| crystal | symmetry | functional | result | measured |
|---|---|---|---|---|
| perovskite SrCeO3 | - | r2SCAN | compression modulus 123 GPa | bulk modulus 110.1 GPa (orthorhombic perovskite (Pbnm), powder, equation of state) |
| LiAg3Au3 | Cmmm | r2SCAN | net magnetization 0.00 Bohr magnetons per atom | - |